According to r2SCAN meta-GGA, K2SnSe3 (P-1) (-1.5% biaxial strain in the (001) plane, other dimensions held) has a static ε_r of 8. According to HISS, hexagonal close-packed aluminium (-1.6% uniaxial strain along [0001]) has a theoretical band gap E_g of 0.0 eV. In experiments on unstrained Al (phase not stated), the band gap is 0 eV (a metal, no gap). At the r²SCAN+D3(BJ) level, ordered Sn0.5Si0.25Ge0.25Se2 (P-1, triclinic) shows a ρ_calc of 5.522 g cm⁻³, a mean nearest-neighbor separation of 2.544 Å, a cell length a of 7.177 Å, a b-axis length of 7.226 Å, a lattice parameter c of 7.371 Å and an average distance from Ge to its 6 nearest neighbors of 2.586 Å. According to HSE06 hybrid DFT, Y2Zr2PbSb (Imma, orthorhombic) has a mean atomic volume of 26 Å³ per atom. According to Stillinger-Weber (force field), Cd3Zn3S4Se2 (P3m1, trigonal) has a mean atomic volume of 23 Å³ per atom. At the r2SCAN meta-GGA level, WNb5 (Cmmm, orthorhombic) shows a mean atomic volume of 18 Å³ per atom. At the DFT (PBEsol) level, CaFeOS (P2_1, monoclinic) (-1.2% biaxial strain in the (100) plane) shows a mean atomic volume of 16 Å³ per atom. When unstrained CaFeOS (P63mc) is measured, the volume is 17.29 Å³/atom (293 K, diffraction). According to AM05, ordered CsBeBr1.5Cl1.5 (P1, triclinic) (remark: doubtful: it includes the strain energy of another functional's geometry) has an E_mix (ref. CsBeCl3 and CsBeBr3, both C2/m) of -5.084 meV atom⁻¹. According to MS0, YRhNi (Imma, orthorhombic) has a theoretical band gap E_g of 0.0 eV. At the DFT-LDA level, ordered Cs1.5Li1.5Sb (R-3m, rhombohedral) shows a C33 of 22.34 GPa, a C44 of 7.58 GPa, a Hill-averaged Poisson ratio of 0.345, a longitudinal wave velocity of the polycrystalline aggregate of 2.412 km s⁻¹, a v_t (polycrystal) of 1.174 km s⁻¹ and a θ_D from the mean sound velocity of 119.0 K. According to r2SCAN meta-GGA, Ca3SnS4 (Pmmm, orthorhombic) (on the lattice of Ca3GeS4) has a theoretical min. direct gap of 0.382 eV. At the DFT (PBEsol) level, Ca4PNBr2 (P2/m) shows a bulk modulus of 47 GPa. According to vdW-DF-cx, PtPd2Ga (Fmmm, orthorhombic) has a DOS near E_F (about ±0.4 eV) of 0.600 states/eV per atom. At the HLE16 level, Na3TeF (Pm-3m, cubic) (at 4 GPa) shows an average ε_∞ of 3.262, a polarization-averaged long-wavelength refractive index of 1.806 and a double refraction (n_e − n_o) of 0.000. At the evGW0@r²SCAN level, Cs2SeSO5 (P1, triclinic) shows a theoretical band gap E_g of 7.1 eV. At the HSE06 hybrid DFT level, Hf2ZrGeO8 (I-42m, tetragonal) shows a cell length a of 4.989 Å, a lattice parameter c of 10.44 Å, a ρ_calc of 8.293 g cm⁻³ and a mean nearest-neighbor separation of 1.936 Å.